{"formula": "trigonal Sb2S3", "sg": "#164", "case": "2D form, 1 monolayer", "experimental value": "bulk Sb2S3 (antimonite, Pnma): band gap 1.7 eV", "xc": "HSE06@PBE", "calculated band-gap energy [eV]": 1.20}
{"formula": "CuAu-type PtNi(110)", "case": "3.8 Å thick", "experimental value": "bulk Pt0.5Ni0.5 (alloy, disordered fcc, Fm-3m): band gap 0 eV (a metal, no gap)", "xc": "DFT (LDA)", "calculated band-gap energy [eV]": 0.00}
{"formula": "matlockite PbFCl(100)", "case": "8.1 Å thick", "experimental value": "bulk PbFCl (P4/nmm): band gap 5.2 eV (single crystal, reflection spectroscopy)", "xc": "HSE06@PBE", "calculated band-gap energy [eV]": 4.91}
{"formula": "SrAlSnH", "sg": "P3m1", "case": "(11-20) surface, 8.9 Å film", "xc": "DFT-HSE06", "calculated band-gap energy [eV]": 0.79}
{"formula": "Au5Ag", "sg": "C2/m", "case": "(110) surface, 5.4 Å film", "xc": "DFT-PBEsol", "calculated band-gap energy [eV]": 0.00}
{"formula": "monoclinic Al3PSbAs", "sg": "#8", "xc": "HSE06@PBE", "calculated band-gap energy [eV]": 1.34}
{"formula": "monoclinic GaAl2Li3O6", "sg": "#12", "xc": "PBE+D3", "calculated band-gap energy [eV]": 2.40}
{"formula": "monoclinic V2MgO6", "sg": "#12", "xc": "DFT-PBEsol", "calculated band-gap energy [eV]": 2.52}
{"formula": "ZrO2", "sg": "Pca21", "case": "(100) surface, 10.5 Å film", "experimental value": "bulk ZrO2 (P21/c): band gap 5.3 eV", "xc": "DFT-HSE06", "remark": "doubtful: the cells may differ in a second way, such as a distortion that only some of them made, so their differences needn't come from the stated change", "calculated band-gap energy [eV]": 5.10}
{"formula": "wurtzite ZnS", "sg": "P63mc", "case": "(10-10) surface, 10.0 Å film", "experimental value": "bulk ZnS (2H, P63mc): band gap 3.91 eV (2 K, gap at Gamma)", "xc": "PBE0@PBE", "calculated band-gap energy [eV]": 4.09}
{"formula": "trigonal GaInSe2", "sg": "#164", "case": "2D form, thickness of 3 layers", "xc": "PBE0@PBE", "calculated band-gap energy [eV]": 2.05}
{"formula": "hexagonal TiGeO4", "sg": "#186", "xc": "DFT (LDA)", "calculated band-gap energy [eV]": 4.20}
{"formula": "monoclinic SnSiO4(010)", "sg": "#14", "case": "4.6 Å thick", "xc": "DFT-HSE06", "calculated band-gap energy [eV]": 3.72}
{"formula": "trigonal Ga2PAs(11-20)", "sg": "#156", "case": "3.9 Å thick", "experimental value": "bulk GaP0.5As0.5 (alloy, F-43m): band gap 2.05 eV", "xc": "DFT (LDA)", "calculated band-gap energy [eV]": 1.83}
{"formula": "monoclinic PtSnS4", "sg": "#10", "xc": "HSE06@PBE", "calculated band-gap energy [eV]": 1.30}
{"formula": "tetragonal NbHfO4(001)", "sg": "#88", "case": "7.8 Å thick", "xc": "WC", "calculated band-gap energy [eV]": 0.00}
{"formula": "cubic AgTi3(111)", "sg": "#221", "case": "7.0 Å thick", "xc": "DFT-r2SCAN", "calculated band-gap energy [eV]": 0.00}
{"formula": "LuF3", "sg": "P-3m1", "xc": "DFT-PBEsol", "remark": "doubtful", "calculated band-gap energy [eV]": 7.54}
{"formula": "trigonal In2AlGa3N6", "sg": "#157", "xc": "PBEsol0", "calculated band-gap energy [eV]": 3.07}
{"formula": "orthorhombic Zn3SeTe2(100)", "sg": "#44", "case": "8.4 Å thick", "xc": "HSE06@PBE", "calculated band-gap energy [eV]": 2.76}
{"formula": "zinc-blende SiC(110)", "case": "H-terminated 10.8 Å slab", "experimental value": "bulk SiC (3C, F-43m): band gap 2.39 eV", "xc": "DFT-HSE06", "calculated band-gap energy [eV]": 2.75}
{"formula": "triclinic VTaTi2O8", "sg": "#1", "xc": "DFT-r2SCAN", "calculated band-gap energy [eV]": 0.28}
{"formula": "rhombohedral AlGaIn2Se6", "sg": "#146", "xc": "DFT-r2SCAN", "calculated band-gap energy [eV]": 0.15}
{"formula": "zinc-blende InSb", "experimental value": "band gap 0.18 eV (sphalerite, at Γ)", "xc": "PBE0", "calculated band-gap energy [eV]": 0.00}
{"formula": "hexagonal AlTi(11-20)", "sg": "#187", "case": "7.1 Å thick", "experimental value": "bulk AlTi (P4/mmm): band gap 0 eV (metallic, no gap)", "xc": "DFT-PBE", "calculated band-gap energy [eV]": 0.00}
{"formula": "rhombohedral Sb2Te3", "sg": "#166", "case": "2D form, 1 monolayer", "experimental value": "bulk Sb2Te3 (R-3m): band gap 0.28 eV", "xc": "DFT-HSE06", "calculated band-gap energy [eV]": 1.07}
{"formula": "tetragonal TiCuRbN2", "sg": "#115", "xc": "DFT-HSE06", "calculated band-gap energy [eV]": 1.89}
{"formula": "lacunar spinel GaMo4S8", "sg": "#216", "xc": "HSE03", "calculated band-gap energy [eV]": 0.00}
{"formula": "ZrAsP", "sg": "Pmc21", "xc": "DFT-PBE", "calculated band-gap energy [eV]": 0.00}
{"formula": "tetragonal PtPdS2", "sg": "#98", "xc": "DFT-HSE06", "remark": "doubtful", "calculated band-gap energy [eV]": 0.98}
{"formula": "trigonal Cd2MgTe3(11-20)", "sg": "#156", "case": "4.7 Å thick", "xc": "DFT-PBE", "calculated band-gap energy [eV]": 2.20}
{"formula": "trigonal Cd2CaSb2", "sg": "#164", "xc": "HSE06@PBE", "remark": "doubtful: the step to a band edge, which was taken from another method's bands, may not hold here", "calculated band-gap energy [eV]": 0.57}